| compound | symmetry | system | functional | remark | result | experiment |
|---|---|---|---|---|---|---|
| Ga4V2O9 | P-3c1, no. 165 | - | r2SCAN+U | - | average volume per atom 9.9 Å^3/atom | - |
| Bi2O5 | C2/c, no. 15 | - | r2SCAN+rVV10 | - | average volume per atom 13.3 Å^3/atom | - |
| Li2Bi2O5 | C2/m | - | r2SCAN | - | computed VBM–CBM gap 0.00 eV | - |
| TiNbN2 | P63/mmc, no. 194 | - | r2SCAN | the magnetic order is undecided | largest atom-resolved magnetic moment 0.23 Bohr magnetons; magnetisation μ0M 0.00 T; magnitude of the spin polarisation P at the Fermi energy 0.00 %; E(lowest non-FM order) − E(FM) -1 meV per magnetic atom | - |
| Sr6BiS2ClF10(107) | I4mm, no. 107 | - | r2SCAN+rVV10 | - | surface energy σ 0.65 J m⁻² | - |
| In8Te12S3 | C2/c, no. 15 | - | an independent-particle absorption spectrum (r2SCAN+rVV10, shifted to HSE06's gap) | - | computed optical absorption edge minus bandgap 0.01 eV; 589 nm birefringence 2.061; real part of the complex refractive index at 589 nm 3.67 | - |
| ScAlSe3 | R3m | - | r2SCAN+rVV10 | - | net magnetic moment μ 0.00 Bohr magnetons per atom | - |
| MoO2Cl2 | Cc | - | r2SCAN with independent particles and HSE06's gap | - | V-number 10.0; difference in optical absorption threshold between polarizations 0.12 eV; IPA optical dielectric constant 4.50; maximum theoretical power conversion efficiency (PCE) of a solar absorber layer 500 nm thick 1.5 %; linear absorption coefficient at a wavelength of 589 nm 0.00 per μm | - |
| GeSbSe | Cmm2, no. 35 | - | r2SCAN+rVV10 | - | modulus of rigidity (G) 15 GPa; Young modulus 39 GPa | - |
| lutetium tungstate | Pm, no. 6 | - | r2SCAN | - | electronic contribution to the dielectric constant 2.46; frequency of the softest optical mode at the Brillouin-zone center 32 cm^-1; wavenumber of the highest vibrational mode at the Brillouin zone center with TO–LO splitting 1036 cm^-1 | - |
| CsIr2As2 | I4/mmm | - | r2SCAN | - | computed VBM–CBM gap 0.00 eV | - |
| Pb5Cu2Se6 | C2/m, no. 12 | - | HSE06 | - | computed minimum direct band gap 0.59 eV; D_calc 7.95 g/cm^3; signed distance to the hull of all other phases (positive above) 10 meV/atom | - |
| Hf2NiAs2 | P63/mmc, no. 194 | - | r2SCAN | - | average volume per atom 16.9 Å^3/atom | - |
| Mn2PdAl2B2 | Cmmm, no. 65 | - | r2SCAN | - | average volume per atom 11.0 Å^3/atom | - |
| Al2Ge4O11 | P-1, no. 2 | temperature: 300 | Boltzmann equation in r2SCAN+D4 | - | κl,avg (300 K, phonon BTE, r2SCAN) 7.50 W m⁻¹ K⁻¹; smallest principal value of the lattice thermal conductivity tensor at room temperature from r²SCAN with van der Waals interactions 2.52 W m⁻¹ K⁻¹; highest-to-lowest directional ratio of lattice thermal conductivity κl at room temperature obtained by solving the BTE with r2SCAN force constants 4.96; mean phonon Γ/ω (r2SCAN+vdW, 300 K) 1.8 %; r2SCAN BTE coherent share of κ_lat at room temperature 5.61 % | - |
| Ba2SnSbO6(112) | P4/mmm, no. 123 | - | r2SCAN+rVV10 | - | surface energy σ 0.79 J m⁻² | - |
| Ag3Au3Ge10P12 | R3m, no. 160 | - | r2SCAN+rVV10 | - | computed VBM–CBM gap 0.62 eV | - |
| Rb7Hf2Re3O12(BO3)4 | P3 | - | HSE06 | - | computed VBM–CBM gap 1.20 eV | - |
| Lu7SbSe7 | F-43m, no. 216 | - | r2SCAN, for the best-conducting or the mean polarisation | above a zero of ε1 at 1.80 eV that is too damped to count | lowest plasmon energy for the most conductive or the average polarisation 17.67 eV | - |
| Be3Al9C3N7 | R3m | - | DD-r2SCANH | - | lowest direct band-to-band transition energy minus band gap in DD-r2SCANH 0.85 eV | - |
| half-Heusler copper manganese antimonide | - | - | r2SCAN | - | largest atom-resolved magnetic moment 4.20 Bohr magnetons; magnetisation μ0M 0.00 T; magnitude of the spin polarisation P at the Fermi energy 0.00 %; E(lowest non-FM order) − E(FM) -47 meV per magnetic atom | ordered moment = 3.95 μB (cubic half-Heusler, for Mn) |
| CdAs4 | P41212 | - | HSE06 | - | computed VBM–CBM gap 0.93 eV | - |
| LiCuO2 | R-3m, no. 166 | - | HSE06 | - | largest atom-resolved magnetic moment 1.08 Bohr magnetons; magnetisation μ0M 0.00 T; E(lowest non-FM order) − E(FM) -5 meV per magnetic atom | - |
| Cs2InGaTe4 | Cc, no. 9 | - | Boltzmann equation in r2SCAN+rVV10 | - | wave-like tunneling fraction of the lattice thermal conductivity at room temperature from r2SCAN with van der Waals corrections 48 %; highest-to-lowest directional ratio of lattice thermal conductivity κl at room temperature obtained by solving the BTE with r2SCAN force constants 1.69; κ_lat along the lowest-conductivity axis (T = 300 K, BTE, r²SCAN) 0.18 W m⁻¹ K⁻¹; mean phonon Γ/ω (r2SCAN+vdW, 300 K) 6.0 %; κl,avg (300 K, phonon BTE, r2SCAN) 0.26 W m⁻¹ K⁻¹ | - |